Computed values

[r2SCAN+rVV10] Ca3BiBr3 in Pm-3m: n-type DOS effective mass = 1.3 m_0, conduction band effective density of states Nc at 300 K = 3.6e+19 cm^-3, energy separation between the two lowest conduction bands = 0.00 eV, hole mass = 0.47 m_0, effective hole mass for density of states calculations = 0.91 m_0, VB effective density of states at 300 K = 2.2e+19 cm^-3
[r²SCAN] Cu2CdSiS4 in I-42m: n-type DOS effective mass = 0.22 m_0, conduction band effective density of states Nc at 300 K = 2.6e+18 cm^-3, energy separation between the two lowest conduction bands = 0.78 eV, hole mass = 1.2 m_0, effective hole mass for density of states calculations = 2.2 m_0, VB effective density of states at 300 K = 8.2e+19 cm^-3
[r2SCAN+rVV10] ordered Sr0.5Ca0.5Se in R-3m: n-type DOS effective mass = 0.99 m_0, conduction band effective density of states Nc at 300 K = 2.5e+19 cm^-3, energy separation between the two lowest conduction bands = 2.42 eV, hole mass = 0.79 m_0, effective hole mass for density of states calculations = 1.2 m_0, VB effective density of states at 300 K = 3.2e+19 cm^-3
[r²SCAN] Tl2MnHf2S6 in C2/m: n-type DOS effective mass = 2.4 m_0, conduction band effective density of states Nc at 300 K = 9.1e+19 cm^-3, CB1–CB2 separation within the CBM spin channel = 0.02 eV, hole mass = 2.4 m_0, effective hole mass for density of states calculations = 4.4 m_0, VB effective density of states at 300 K = 2.3e+20 cm^-3
[r²SCAN] tetragonal NdVO4: n-type DOS effective mass = 1.1 m_0, conduction band effective density of states Nc at 300 K = 3e+19 cm^-3, energy separation between the two lowest conduction bands = 0.72 eV, hole mass = 4.2 m_0, effective hole mass for density of states calculations = 7.7 m_0, VB effective density of states at 300 K = 5.3e+20 cm^-3
[r2SCAN+rVV10] RbTlWS4 in P2_1/m: n-type DOS effective mass = 2.0 m_0, conduction band effective density of states Nc at 300 K = 7.1e+19 cm^-3, energy separation between the two lowest conduction bands = 0.14 eV, hole mass = 1.6 m_0, effective hole mass for density of states calculations = 2.9 m_0, VB effective density of states at 300 K = 1.2e+20 cm^-3
[r2SCAN+rVV10] PbBiInCl6 in P-31c: n-type DOS effective mass = 0.67 m_0, conduction band effective density of states Nc at 300 K = 1.4e+19 cm^-3, energy separation between the two lowest conduction bands = 0.19 eV, hole mass = 0.81 m_0, effective hole mass for density of states calculations = 0.78 m_0, VB effective density of states at 300 K = 1.7e+19 cm^-3
[r2SCAN+rVV10] C4H4IN3 in Cmce: n-type DOS effective mass = 2.7 m_0, conduction band effective density of states Nc at 300 K = 1.1e+20 cm^-3, energy separation between the two lowest conduction bands = 0.00 eV, hole mass = 8.7 m_0, effective hole mass for density of states calculations = 13 m_0, VB effective density of states at 300 K = 1.2e+21 cm^-3
[r2SCAN+U] Mg3Cr2O8 in C2221: n-type DOS effective mass = 11 m_0, conduction band effective density of states Nc at 300 K = 8.7e+20 cm^-3, CB1–CB2 separation within the CBM spin channel = 0.00 eV, energy separation to the opposite-spin conduction band minimum = 1.18 eV, hole mass = 15 m_0, effective hole mass for density of states calculations = 14 m_0
[r²SCAN] Ba2Zn2P2O in C2/m: n-type DOS effective mass = 0.43 m_0, conduction band effective density of states Nc at 300 K = 7.1e+18 cm^-3, energy separation between the two lowest conduction bands = 1.11 eV, hole mass = 0.82 m_0, effective hole mass for density of states calculations = 0.92 m_0, VB effective density of states at 300 K = 2.2e+19 cm^-3
[r2SCAN+U] KMnW2O8 in C2/m: n-type DOS effective mass = 21 m_0, conduction band effective density of states Nc at 300 K = 2.5e+21 cm^-3, CB1–CB2 separation within the CBM spin channel = 1.66 eV, hole mass = 7.0 m_0, effective hole mass for density of states calculations = 10 m_0, VB effective density of states at 300 K = 8.2e+20 cm^-3
[r²SCAN] ordered BaCd0.5Zn0.5AsF in P-4m2: n-type DOS effective mass = 0.37 m_0, conduction band effective density of states Nc at 300 K = 5.6e+18 cm^-3, energy separation between the two lowest conduction bands = 0.97 eV, hole mass = 0.53 m_0, effective hole mass for density of states calculations = 2.7 m_0, VB effective density of states at 300 K = 1.1e+20 cm^-3
[r2SCAN+rVV10] KNa2PuCl6 in R3: n-type DOS effective mass = 24 m_0, conduction band effective density of states Nc at 300 K = 2.9e+21 cm^-3, CB1–CB2 separation within the CBM spin channel = 0.02 eV, energy separation to the opposite-spin conduction band minimum = 1.65 eV, effective hole mass for density of states calculations = 26 m_0, VB effective density of states at 300 K = 3.3e+21 cm^-3
[r²SCAN] Tb3In5S12 in P2_1/m: n-type DOS effective mass = 1.3 m_0, conduction band effective density of states Nc at 300 K = 3.6e+19 cm^-3, energy separation between the two lowest conduction bands = 0.03 eV, hole mass = 2.9 m_0, effective hole mass for density of states calculations = 4.9 m_0, VB effective density of states at 300 K = 2.7e+20 cm^-3
[r2SCAN+rVV10] CuInSiSe4 in I-4: n-type DOS effective mass = 0.22 m_0, conduction band effective density of states Nc at 300 K = 2.5e+18 cm^-3, energy separation between the two lowest conduction bands = 1.21 eV, hole mass = 1.0 m_0, effective hole mass for density of states calculations = 1.8 m_0, VB effective density of states at 300 K = 6.1e+19 cm^-3
[r2SCAN+rVV10] 2H-WS2 in P63/mmc: n-type DOS effective mass = 1.8 m_0, conduction band effective density of states Nc at 300 K = 6.1e+19 cm^-3, energy separation between the two lowest conduction bands = 0.61 eV, hole mass = 0.67 m_0, effective hole mass for density of states calculations = 0.67 m_0, VB effective density of states at 300 K = 1.4e+19 cm^-3 [measured: WS2 (single layer, P63/mmc): hole mass = 0.4 m_e (monolayer, film, 110 K, ARPES)]
[r2SCAN+rVV10] C14H40N6O16 in P-1: n-type DOS effective mass = 20 m_0, conduction band effective density of states Nc at 300 K = 2.2e+21 cm^-3, energy separation between the two lowest conduction bands = 0.35 eV, hole mass = 31 m_0, effective hole mass for density of states calculations = 13 m_0, VB effective density of states at 300 K = 1.1e+21 cm^-3
[r²SCAN] ZnNpF6·3H2O in C2/c: n-type DOS effective mass = 21 m_0, conduction band effective density of states Nc at 300 K = 2.4e+21 cm^-3, CB1–CB2 separation within the CBM spin channel = 0.04 eV, effective hole mass for density of states calculations = 27 m_0, VB effective density of states at 300 K = 3.5e+21 cm^-3, valence-band separation Ev1 − Ev2 within the VBM spin channel = 0.23 eV
[r2SCAN+rVV10] Ba3Al2As4 in C2/c: n-type DOS effective mass = 1.4 m_0, conduction band effective density of states Nc at 300 K = 4.1e+19 cm^-3, energy separation between the two lowest conduction bands = 0.01 eV, hole mass = 0.48 m_0, effective hole mass for density of states calculations = 0.75 m_0, VB effective density of states at 300 K = 1.6e+19 cm^-3
[r²SCAN] KAl(CO3)2 in R-3: n-type DOS effective mass = 1.3 m_0, conduction band effective density of states Nc at 300 K = 3.9e+19 cm^-3, energy separation between the two lowest conduction bands = 0.50 eV, hole mass = 8.6 m_0, effective hole mass for density of states calculations = 19 m_0, VB effective density of states at 300 K = 2.1e+21 cm^-3
[r²SCAN] Ta2CoIrSn2 in Pm: n-type DOS effective mass = 2.4 m_0, conduction band effective density of states Nc at 300 K = 9.6e+19 cm^-3, energy separation between the two lowest conduction bands = 0.10 eV, hole mass = 1.3 m_0, effective hole mass for density of states calculations = 2.1 m_0, VB effective density of states at 300 K = 7.7e+19 cm^-3
[r²SCAN] ZnHfN2 in I-42d: n-type DOS effective mass = 0.63 m_0, conduction band effective density of states Nc at 300 K = 1.2e+19 cm^-3, energy separation between the two lowest conduction bands = 0.31 eV, hole mass = 1.6 m_0, effective hole mass for density of states calculations = 6.4 m_0, VB effective density of states at 300 K = 4.1e+20 cm^-3
[r²SCAN] LuYSi2O7 in C2: n-type DOS effective mass = 0.52 m_0, conduction band effective density of states Nc at 300 K = 9.5e+18 cm^-3, energy separation between the two lowest conduction bands = 1.07 eV, hole mass = 3.3 m_0, effective hole mass for density of states calculations = 4.0 m_0, VB effective density of states at 300 K = 2e+20 cm^-3
[r²SCAN] RaZn2Si2O7 in Cmcm: n-type DOS effective mass = 0.39 m_0, conduction band effective density of states Nc at 300 K = 6.2e+18 cm^-3, energy separation between the two lowest conduction bands = 2.24 eV, hole mass = 2.7 m_0, effective hole mass for density of states calculations = 2.9 m_0, VB effective density of states at 300 K = 1.3e+20 cm^-3